First-principles data

When Heusler Pd2MnSb (space group Fm-3m) is calculated with DFT (PBEsol), the net magnetic moment is 1.1 μB/atom. In the lab, it shows a saturation moment per atom of 1.1 μB (powder).

When ilmenite FeTiO3 (+3% biaxial strain in the (0001) plane) is calculated with vdW-DF-C09, the net magnetic moment is 0.8 μB/atom.

We ran WC on FePt2Co (space group I-4m2) and found that its net magnetic moment is 1.4 μB/atom.

When Fe2LuO4 (space group C2/m) (+2% biaxial strain in the (001) plane) is calculated with hybrid DFT (HSE06), the net magnetic moment is 0.0 μB/atom. In the lab, unstrained Fe2LuO4 (charge-ordered layered rhombohedral-derived, R-3m) shows a saturation moment per atom of 0.4143 μB (magnetisation).